RhZr2 (I4/mcm): calculated and measured properties

Lattice constant a. Calculations give 6.493 Å with r2SCAN and 6.452 Å with PBEsol. Measurements give 6.494 Å (CuAl2 type), 6.49 Å (CuAl2 type, reacted at 1130 C), 6.496 Å and 6.493 Å (CuAl2 type, quenched from 1000 C).

Lattice constant c. Calculations give 5.534 Å with PBEsol and 5.652 Å with r2SCAN. Experiment gives 5.605 Å.